DFT results

PdMnTe2Se2 (P2/m); PET-OMat-S (machine-learned potential); lowest Γ-point phonon frequency excluding acoustic modes (imaginary reported as negative) 68.39 1/cm
BiIn (P4/nmm), +1.5% (001) biaxial strain, out-of-plane dimension fixed; DFT (PBE); average nearest-neighbor distance 3.185 Å; distance from indium to the closest atom in its first coordination shell 3.185 Å; longest In–X distance (X = first-shell neighbor) 3.974 Å
HfTi7Si7Ge (Pm), at 1.5 GPa; DFT (PBEsol); mean atomic volume 14.8 Å³/atom
O$_{2}$Sn (C2/c); DFT (PBE); mean atomic volume 16.8 Å³/atom [lab value: O2Sn (P42/mnm): volume = 11.91 Å³/atom (diffraction)]